Computed values

According to LDA, AlCr (Fd-3m) (-1.5% biaxial strain in the (110) plane) has a volume of 11.9 Å³/atom.

According to PBEsol, ZrNiPdSi2 (I-4m2) has a density of states within about 0.2 eV of the Fermi level of 0.611 states/eV per atom, a shear modulus (Hill average) of 73.34 GPa, a Young's modulus (Hill average) of 193.7 GPa, an elastic constant C11 of 241.6 GPa, an elastic constant C12 of 128.7 GPa and an elastic constant C13 of 150.0 GPa.

According to r2SCAN, TaBa2O4 (I4/mmm) (+0.8% uniaxial strain along [001]) has a volume of 16.1 Å³/atom.

According to HSE06, gamma-cesium lead triiodide has a longest distance from Cs to its first shell of neighbours of 4.432 Å.

According to PET-OMat-S (machine-learned potential), TiAg2MgSe4 (I-4) has an elastic constant C44 of 13.61 GPa, a Poisson's ratio (Hill average) of 0.392, a longitudinal speed of sound in a polycrystal of 3.622 km/s, a transverse speed of sound in a polycrystal of 1.526 km/s and an elastic Debye temperature of 172.0 K.

At the vdW-DF2 level, MgTl2HfTe4 (I-42m) shows a volume of 38.6 Å³/atom.

According to LDA, Zn4Ba2Si3GeO14 (Pm) (remark: doubtful: it includes the strain energy of another functional's geometry) has a formation energy of -2.62 eV/atom.

At the optPBE-vdW level, Ga2Mg2Te2Se3 (P-3m1) shows a bulk modulus of 29 GPa.

At the vdW-DF3-opt2 level, Bi2Cu3KRb2 (R-3m) shows a volume of 30.3 Å³/atom.

When unstrained Li3N (P6/mmm) is measured, the refractive index is 2.12 (at 589 nm, only one index listed). At the PBEsol level, lithium nitride (P6/mmm) (+1.2% biaxial strain in the (0001) plane) (remark: doubtful) shows a lowest optical phonon at the zone centre (negative if imaginary) of -75.51 cm⁻¹, a mean electronic relative permittivity of 5.981 and a long-wavelength refractive index (mean over directions) of 2.446.

According to HSE06+D3, I2Br (C2) (remark: doubtful: it relaxed to a cell whose proportions differ from the given one's by over 8%) has a volume of 45.6 Å³/atom.

At the PBEsol level, Y3O2 (R-3m) (on the lattice of Y3N2) (remark: doubtful: the average over energy may be far from the value at the Fermi level itself, and can even change the other way) shows a density of states within about 0.2 eV of the Fermi level of 0.830 states/eV per atom.

According to HSE06, Ni15CoFe4 (P4/mmm) (at 3 GPa) has a density of states within about 0.4 eV of the Fermi level of 0.216 states/eV per atom, a spin polarisation near the Fermi level of -6.37 % and a largest spin moment on one atom of 3.534 μB.

Experimentally, AlNaSiO4 (P32) has a volume of 13.44 Å³/atom (300 K, diffraction). According to PBEsol, AlNaSiO4 (I-4) (I-4 order with 33% unlike pairs) has a volume of 13.6 Å³/atom.

At the DD-r²SCANH level, GaBiCl6 (R-3) shows a calculated band gap of 4.25 eV.

At the r2SCAN level, Ti3Ta2NbGe4 (Amm2) (+2% biaxial strain in the (001) plane) shows a lattice constant a of 3.567 Å, a lattice constant b of 9.778 Å, a lattice constant c of 9.526 Å, a density of 8.886 g/cm³, a mean distance to the nearest neighbour of 2.588 Å and a shortest distance from Nb to its first shell of neighbours of 2.626 Å.

At the r2SCAN level, Sc2InSe (R-3m) (-1.5% uniaxial strain along [11-20]) shows a density of states within about 0.2 eV of the Fermi level of 0.521 states/eV per atom, a mean Fermi velocity of 4.106 10⁵ m/s, an energy relative to the unstrained cell of 1.177 meV/atom and a uniaxial stress, positive in tension of -1.127 GPa.

Experiment gives unstrained BiSCl (SbSI type, Pnma) a band gap of 1.89 eV. According to PBE0@PBE, BiSCl (Pnma) (on the lattice of BiSBr) has a calculated smallest direct gap of 3.319 eV.

When Mg0.5Zn0.5O (alloy, P63mc) is measured, the band gap is 4.5 eV (film). According to PBEsol, ordered Mg0.5Zn0.5O (C2/m) has a calculated smallest direct gap of 2.346 eV.

At the PET-OMat-S (machine-learned potential) level, Ir7RhNi2 (P3m1) (remark: without LO-TO splitting) shows a highest zone-center phonon of 247 cm-1.

At the SevenNet-l3i5 (machine-learned potential) level, Co2EuSb2 (I4/mmm) shows a volume of 20.5 Å³/atom.

At the BLYP level, ordered Si0.5Sn0.5 (I-4) (+1.6% biaxial strain in the (001) plane) shows a calculated band gap of 0.43 eV.

At the r2SCAN level, Hg4SSe2Te (R3m) (-0.75% biaxial strain in the (10-10) plane) shows a lattice constant a of 4.423 Å, a lattice constant c of 42.87 Å, a density of 7.747 g/cm³, a mean distance to the nearest neighbour of 2.652 Å, a longest distance from Te to its first shell of neighbours of 2.826 Å and a strain normal to the (10-10) plane of 0.913 %.

At the HSE12s level, Mg2Cu4SiGeS8 (Amm2) shows a calculated smallest direct gap of 2.527 eV.

Measurements on CeSF (P4/nmm) find a volume of 18.58 Å³/atom (diffraction). According to vdW-DF2, cerium fluorosulfide (P4/nmm) has a volume of 19.8 Å³/atom.

At the PET-MAD-S 1.6 (machine-learned potential) level, ZrTi2MoN4 (R3m) (-0.5% biaxial strain in the (0001) plane) shows a volume of 10.2 Å³/atom.

In experiments on unstrained WO3 (P21/c), the band gap is 2.7 eV. According to PBEsol, tungsten(VI) oxide (P-42_1m) (+1.5% biaxial strain in the (110) plane) has a calculated band gap of 0.96 eV.

At the r2SCAN level, AlGaCo2Ir2Hf2 (P-4m2) (-1.6% biaxial strain in the (001) plane) shows a density of states within about 0.2 eV of the Fermi level of 0.248 states/eV per atom, a spin polarisation near the Fermi level of 98.87 % and a largest spin moment on one atom of 1.233 μB.

According to HSE06, Nb4Mo3Ni2 (P-3m1) has a density of states within about 0.2 eV of the Fermi level of 0.649 states/eV per atom.

According to r2SCAN, U2NBiSe2 (P-4m2) has a magnetic moment of 0.93 μB/atom.

At the r²SCAN+D3(BJ) level, C3Br3N3 (C2/c) (remark: doubtful) shows an electron effective mass of 1.76 m_e.

At the mBEEF level, ordered Ta0.25Nb0.75Fe2 (R3m) (spins ferromagnetic) shows a magnetic moment of 1.00 μB/atom.